DFT results

Mn₂P [P4/nmm, no. 129]
functional: DFT-r2SCAN
remark: not the ground state; doubtful
volume: 12 Å³/atom
experimental value: Mn2P (P-62m): volume 12.26 Å³/atom (diffraction)